DFT results

Nb2Mo3 (P4/mmm), neutral H interstitial, 40-atom cell | r²SCAN | greatest distance moved by any host atom 0.072 Å
intermetallic La2Pt4PdGa3 (C222), tin substituting for gallium (SnGa) (8-fold site), 1 of 9 replaced | r²SCAN | unit-cell parameter a 5.846 Å | length of lattice vector b 5.854 Å | unit-cell parameter c 11.47 Å | doped-site bond distance d_avg, averaged over the 8 nearest neighbours 2.885 Å | volume change per atom 1.064 %
FeB (iron monoboride) (Cmcm) | GGA-PBEsol | net spin moment 0.6 μ_B/atom [experiment: FeB (FeB type, Pnma): saturation moment per atom = 0.56 μB (bulk magnetic measurements)]
Mg3Y3IrPt2 (P31m) | r²SCAN | mean density of states in a window of roughly ±0.4 eV centred on EF 0.638 states/eV per atom
ordered Zr0.5Ti0.5Pd7 (P4/mmm), neutral titanium antisite on the palladium site (TiPd) (site 3 of 5), 32-atom supercell | r²SCAN | mean density of states in a window of roughly ±0.4 eV centred on EF 0.749 states/eV per atom
strontium zinc indium germanide (Sr2Zn3InGe4) (P-4m2), silicon substituting for germanium (SiGe) (site 3 of 3), dopant: Si, 25% | MN15-L | mean density of states in a window of roughly ±0.4 eV centred on EF 0.212 states/eV per atom
yttrium palladium antimonide (YPd2Sb), (11-20) thin film, about 11 Å thick, orientation given in the ordered crystal's axes, with gold in place of the outermost palladium | HSE (remark: doubtful: this k-mesh is coarse for a metal) | work function 4.4 eV
intermetallic Pt2Al (Pnma), cadmium substituting for aluminum (CdAl), 1 of 8 replaced | r²SCAN | energy of substitution 2.2 eV
intermetallic Rh3Co7 (P-6m2) | HSE (remark: doubtful: the cell isn't fully relaxed) | mean density of states in a window of roughly ±0.4 eV centred on EF 0.359 states/eV per atom | spin polarization ratio near the Fermi energy -17.27 % | max. atomic spin moment ms 2.315 μ_B
chalcopyrite-type zinc silicon diphosphide, platinum substituting for silicon (PtSi), 1 of 10 replaced | HSEsol | computed maximum bandgap in the neighbourhood of the Fermi energy 0.763 eV | computed ε(lowest unoccupied) − ε(highest occupied) 0.575 eV [experiment: undoped ZnSiP2 (I-42d): band gap = 2.08 eV (300 K, pseudodirect, reflectance spectra)]
intermetallic Sr2Pd5AuGa2 (P4mm) | MACE-MPA-0 (machine-learned potential) | formation energy per atom -0.6 eV/atom
TaPt9Ga2 (P4/mmm), neutral N interstitial, 24-atom cell, from the pure elements | HSE (remark: doubtful: it includes the strain energy of another functional's geometry) | defect formation energy 3.9 eV
magnesium scandium sulfide (MgScS2) (R-3m), (11-20) facet, 10.8 Å thick layer | r²SCAN+D3(BJ)-ATM | mean density of states in a window of roughly ±0.2 eV centred on EF 0.612 states/eV per atom
intermetallic Hf6MnZn5 (Immm), (001) facet, 20.5 Å thick layer | r²SCAN+rVV10 | work function 4.5 eV
intermetallic Sc3Rh (Pnma), (010) facet, 8.4 Å thick layer | vdW-DF2 (remark: doubtful: it includes the strain energy of another functional's geometry) | surface energy 1.3 J m-2
Cs3ClBr2 (P-3m1), (10-10) facet, 17.4 Å thick layer | HSE | VBM depth below vacuum 5.5 eV
pyroxene MnNaGe2O6 | GAM (remark: doubtful) | computed maximum bandgap in the neighbourhood of the Fermi energy 1.015 eV
intermetallic La2PtAu3Al4 (P-4m2), neutral gold antisite on the lanthanum site (AuLa), 30-atom supercell, elemental reference states | r²SCAN | defect formation energy 3.4 eV
MgHfO3 (magnesium hafnate) (R-3), (10-11) facet, 4.4 Å thick layer | GGA-PBEsol | VBM depth below vacuum 5.6 eV
TiS3 (titanium trisulphide) (P2_1/m), platinum substituting for titanium (PtTi), 1 of 8 replaced | HSE | computed maximum bandgap in the neighbourhood of the Fermi energy 1.263 eV | computed ε(lowest unoccupied) − ε(highest occupied) 1.263 eV [experiment: undoped TiS3 (P21/m): band gap = 1.0 eV]
calcium manganese ruthenium silicide (CaMnRuSi2) (I-4m2), germanium substituting for silicon (GeSi), 1 of 10 replaced | HSE | mean density of states in a window of roughly ±0.4 eV centred on EF 0.324 states/eV per atom | spin polarization ratio near the Fermi energy -13.96 % | total magnetic moment per cell 15.36 μ_B | max. atomic spin moment ms 3.745 μ_B
SrPtGe (P213), (001) surface, 13.2 Å film | MS1 | mean density of states in a window of roughly ±0.2 eV centred on EF 0.385 states/eV per atom
intermetallic Zr2AuAg (P4/mmm), (110) facet, 4.3 Å thick layer | EAM (force field) | surface energy 1.3 J m-2
intermetallic Zr2CrTiMn2 (Cmcm) | GGA-PBEsol | mean density of states in a window of roughly ±0.4 eV centred on EF 1.025 states/eV per atom | G_VRH 35.67 GPa | polycrystalline Young's modulus (Hill) 100.2 GPa | highest Γ-point phonon frequency of the simulation cell 340.1 1/cm | Poisson's ratio (Hill) 0.404 | polycrystalline longitudinal sound velocity 5.533 km/s